Benchmark for CrFe2Si (Fm-3m)

Lattice constant a. Calculations give 5.526 Å with GGA-PBEsol. Measurements give 5.679 Å (X-ray diffraction) and 5.668 Å (295 K, powder X-ray diffraction).

Net moment. Calculations give 0 μB/atom with r²SCAN, 0.499 μB/atom with WC, 0.497 μB/atom with GGA-PBEsol and 0 μB/atom with GGA-PBE. Measurements give 0.525 μB (saturation moment per atom, polycrystal, 5 K, SQUID magnetometry).